Simulation summary

compound & space group & system & theory & remark & result & experiment \\
\hline
CaWS$_4$ & I4$_1$/a & - & LC-ωPBE+SOC & - & calculated VBM–CBM gap 6.3 eV & - \\
InCdBiCl6 & P312 & - & PET-OMAD-S (machine-learned potential) & without LO-TO splitting & highest Γ-point phonon frequency 238 cm⁻¹ & - \\
orthorhombic ordered Mg$_{0.25}$Cd$_{0.75}$Se$_{0.25}$Te$_{0.25}$S$_{0.5}$ & No. 38 & - & r2SCAN & - & calculated VBM–CBM gap 1.3 eV & - \\
Ir$_5$RhCo$_4$ & Amm2 & - & PET-OMat-S (machine-learned potential) & - & atomic volume 13 A^3/atom & - \\
iron diarsenide (FeAs$_2$) & Pnnm & - & r2SCAN & - & Debye temperature from elastic constants 543.1 K & Debye temperature = 510 K (single crystal, calorimetric, specific heat) \\
Pt$_3$RhCu$_2$Al$_6$ & I4mm & -2% biaxial strain in the (001) plane & r2SCAN & without LO-TO splitting & highest Γ-point phonon frequency 339 cm⁻¹ & - \\
CaSnTe$_2$ & P4/mmm & - & SCAN0 & - & calculated minimum vertical band gap 1.217 eV & - \\
MgCuZn$_2$O$_4$ & Pmm2 & - & r2SCAN-L & doubtful & directionally averaged hole effective mass (harmonic mean) 2.887 m0 & - \\